First-principles data

* CuPSe (space group Pnma): LAK (remark: doubtful: it includes the strain energy of another functional's geometry) heat of formation -0.18 eV/atom
* AlPdGa (space group P-6m2): DFT-HSE06 V/N 15.5 A^3/atom
* Mg2Zn4S3Te3 (space group P3m1): PBEsol0 theoretical electronic band gap 1.95 eV
* bismuth antimonate (space group Cmc2_1): MACE-MPA-0+D3(BJ) (machine-learned potential) lowest Γ-point phonon frequency excluding acoustic modes (imaginary reported as negative) 62.01 1/cm
* Ca2MnO3 (space group Immm): r²SCAN+rVV10 electronic density of states near the Fermi level (within about 0.2 eV) 0.119 states/eV per atom, near-EF spin polarization 3.24 %, maximum spin magnetic moment on a single atom 3.077 Bohr magnetons
* Hg2Ge2P3Sb (space group C2), on the lattice of Hg2Ge2P3As: PET-MAD-S 1.6 (machine-learned potential) lowest Γ-point phonon frequency excluding acoustic modes (imaginary reported as negative) 32.55 1/cm
* CdZn3Sn2O8 (space group R-3m): HISS theoretical minimum direct band gap 2.973 eV
* tin(IV) oxide (space group I-4): DFT-PBEsol εs 5.7 [measured: SnO2 (cassiterite, P42/mnm): static permittivity = 13 (natural mineral, dielectric-liquid separation method)]
* ScGaAl2N4 (space group Pmm2), +2% biaxial strain in the (001) plane: DD-RSH-CAM theoretical minimum direct band gap 4.601 eV
* W2TaMo3 (space group P2/m), on the lattice of Ti2TaMo3: LAK electronic density of states near the Fermi level (within about 0.2 eV) 0.383 states/eV per atom
* Heusler NbRu2Al, -0.8% uniaxial strain along [001]: DFT (LDA) electronic density of states near the Fermi level (within about 0.2 eV) 0.090 states/eV per atom, strain energy 0.956 meV/atom, stress along the uniaxial loading direction (positive for tension) -2.778 GPa
* TaVGe (space group P4/nmm): MACE-MPA-0 (machine-learned potential) lowest Γ-point phonon frequency excluding acoustic modes (imaginary reported as negative) 74.39 1/cm
* GaBiO4 (space group Cmmm): HISS theoretical minimum direct band gap 2.405 eV
* Cd4SSe2Te (space group P-4m2): GLLB-SC harmonic average of the effective mass of holes over crystal directions 0.258 m_e
* Y3Ru2Ni (space group P4/mmm), +1% biaxial strain in the (110) plane: DFT-HSE06 electronic density of states near the Fermi level (within about 0.2 eV) 0.340 states/eV per atom, strain energy 2.346 meV/atom, half-trace of the in-plane stress tensor (compression negative) 1.874 GPa
* cubic perovskite BaFeO3, -1.2% biaxial strain in the (111) plane: DFT-HSE06 (remark: without LO-TO splitting) highest Γ-point phonon frequency 470 1/cm
* Mg2In2O5 (space group R3m), +1.5% uniaxial strain along [0001]: DFT-r2SCAN lowest Γ-point phonon frequency excluding acoustic modes (imaginary reported as negative) 65.48 1/cm, relative permittivity εr (electronic contribution, averaged over directions) 3.659, zero-frequency electronic refractive index (directional average) 1.913, double refraction (ne − no) -0.055
* CuS (space group P63mc), -2.4% biaxial strain in the (0001) plane: DFT-PBEsol (remark: without LO-TO splitting) highest Γ-point phonon frequency 339 1/cm [measured: CuS (P63/mmc): highest zone-centre phonon = 475 cm⁻¹ (film, Raman spectroscopy)]
* CaCu2Se2 (space group C2/m): r²SCAN+rVV10 V/N 19.2 A^3/atom
* Ag2ZrCl6 (space group R-3): rVV10 compression modulus 24 GPa
* ordered Na2Se0.25S0.75 (space group Pm-3m): evGW0@r²SCAN theoretical electronic band gap 4.45 eV
* In4BAs4Sb (space group R3m): DFT-HSE06 V/N 26.4 A^3/atom
* carborundum (space group Imm2), +2.25% biaxial strain in the (010) plane: Tersoff (force field) (remark: doubtful: it relaxed to a cell whose proportions differ from the given one's by over 8%) strain energy 16.38 meV/atom, half-trace of the in-plane stress tensor (compression negative) 10.95 GPa
* RaAuSeF (space group P4/nmm), on the lattice of RaAuSF: DFT (LDA) (remark: without LO-TO splitting) highest Γ-point phonon frequency 281 1/cm